- N4 Ta1 Zr3(310) surface (Pm3̄m, no. 221): DFT-PBEsol specific surface energy 2.04 J m-2
- B2 Cu3 O6(010) surface (Cmmm, no. 65): r²SCAN+U+rVV10 specific surface energy 0.88 J m-2
- As2 C1 Ta2 (P3̄m1, no. 164): DFT (r2SCAN) volumetric mass density 9.97 g/cm³, decomposition energy (negative if stable) 192 meV per atom, cohesive energy of the solid 6.23 eV atom⁻¹, Fermi-level density of states 0.49 per eV per atom
- cadmium metaarsenate (P3̄1m, no. 162): G0W0 from r²SCAN calculated Eg^QP (G₀W₀) 4.92 eV
- Ge2 N6 Nb7 (P6̄m2, no. 187): DFT (r2SCAN) magnetization M 0.00 μ_B/atom
- SrPd7ClF15 (R3), (11-23) surface: DFT (r2SCAN) (remark: may be polar) specific surface energy 0.65 J m-2
- Hf1 Mo1 (Pm3̄m, no. 221): DFT (r2SCAN) elastic shear modulus 31 GPa, Young's modulus 87 GPa
- Co2 Nb3 Si1 (Fd3̄m, no. 227): DFT (r2SCAN) volumetric mass density 8.16 g/cm³, cohesive energy of the solid 5.91 eV atom⁻¹, Fermi-level density of states 0.748 per eV per atom
- Ac3 S2 Si1(010) surface (Pmma, no. 51): DFT (r2SCAN) specific surface energy 0.62 J m-2
- Ba1 Bi1 Sn2 (R3̄m, no. 166): r²SCAN+rVV10 formation energy per atom -0.56 eV atom⁻¹
- Be4 Cd1 Te5 (C2, no. 5): an optimally tuned hybrid with spin-orbit coupling calculated E_gap 2.80 eV
- O16 Re1 Tc3 Tl2 (P1̄, no. 2): r²SCAN+rVV10 volume 16.2 Å3/atom
- Ba1 Ca3 Li6 N8 P2 (P3̄m1, no. 164): DFT (r2SCAN) volumetric mass density 3.36 g/cm³, decomposition energy (negative if stable) 34 meV per atom, cohesive energy of the solid 4.11 eV atom⁻¹
- Ca2 Nb1 O6 Rb3 (C2/m, no. 12): HSEsol volume 15.5 Å3/atom
- Al1 Pa1 Pt1 (F4̄3m, no. 216): DFT (r2SCAN) volume 22.9 Å3/atom
- Mg12 Mn4 Pd8 Rh9 Sr2(0001) surface (P3̄m1, no. 164): r²SCAN+rVV10 vacuum work function 2.49 eV
- Ba2HfSnO6 (P4/mmm): DFT (r2SCAN) incompressibility 165 GPa
- Cu5 La3 (Cmcm, no. 63), elements: metals: DFT (r2SCAN) (remark: another defect is cheaper) energy cost of the most favourable interchange of two atoms of different species 2.30 eV
- Al1 As4 Li1 Si2 (P4̄2c, no. 112): DFT (r2SCAN) formation energy per atom -0.35 eV atom⁻¹
- YMnGe (P4/nmm): DFT (r2SCAN) volumetric mass density 5.98 g/cm³, decomposition energy (negative if stable) -47 meV per atom, cohesive energy of the solid 4.46 eV atom⁻¹, Fermi-level density of states 0.25 per eV per atom
- Ga5Al3SiO14 (R3): DFT (r2SCAN) calculated smallest direct gap 4.40 eV
- Ba3 Li2 O8 (C2/c, no. 15): hybrid DFT (HSE06) magnetization M 0.00 μ_B/atom
- Mg5 Na1 Nb5 O21 S1 (P1, no. 1): r²SCANh magnetization M 0.00 μ_B/atom
- carbon dioxide (R3̄c, no. 167): r²SCAN+rVV10 hole self-trapping energy 0.11 eV, depth of the hole polaron level 0.68 eV
- B2 C2 Mg1 (Cmce, no. 64): DFT (r2SCAN) volumetric mass density 2.44 g/cm³, decomposition energy (negative if stable) -117 meV per atom, cohesive energy of the solid 6.09 eV atom⁻¹
- Ni25Si9 (P-3), (10-10) surface, no spin: DFT (r2SCAN) vacuum work function 4.94 eV
- Co7Ga (Fm-3m): DFT (r2SCAN) volumetric mass density 8.96 g/cm³, decomposition energy (negative if stable) 50 meV per atom, cohesive energy of the solid 4.49 eV atom⁻¹, Fermi-level density of states 0.78 per eV per atom
- Li1 O1 Rb1 (P4/nmm, no. 129): r²SCAN+rVV10 volume 14.9 Å3/atom; vs experiment: Li1 O1 Rb1 (Pnma): volume = 17.11 Å³/atom (diffraction)
- Cs2PdAu2 (Immm): r²SCAN+rVV10 volume 29.4 Å3/atom
- In2 P3 Se6 Zr6 (P6₃/m, no. 176): DFT (r2SCAN) volumetric mass density 5.56 g/cm³, decomposition energy (negative if stable) 4 meV per atom, cohesive energy of the solid 5.17 eV atom⁻¹, Fermi-level density of states 0.32 per eV per atom
- As1 Ba2 K1 O5 (I4/mcm, no. 140): hybrid DFT (HSE06) calculated E_gap 3.75 eV
- Al3 Cs1 Li2 Zn10 (P6̄2m, no. 189): r²SCAN+rVV10 incompressibility 48 GPa